Simulation summary

* Na2In2GeS6 in Cc, on the r2SCAN+rVV10 structure: an optimally tuned hybrid with spin-orbit coupling calculated Eg 4.2 eV [experimental value: band gap 3.17 eV (powder, 298 K, UV-vis diffuse reflectance)]
* matlockite-type BaClF in P4/nmm: r2SCANh calculated Eg 6.7 eV
* strontiofluorite (SrF2), on the r2SCAN structure: PBE0 calculated Eg 9.8 eV
* LiCu3TiS4 in P-43m: SCAN calculated Eg 1.8 eV [experimental value: band gap 2.23 eV (powder, diffuse reflectance)]